Calculated properties

In the lab, SiAs2 (Pa-3) shows a volume of 18.21 Å³/atom (diffraction).
Task: estimate the r²SCAN+rVV10 result for trigonal silicon diarsenide (space group No. 147).
Answer: volume per atom 22.2 Å^3/atom

Task: estimate the DFT-r2SCAN result for tetragonal ScLa2P2 (space group No. 129).
Answer: volume per atom 25.9 Å^3/atom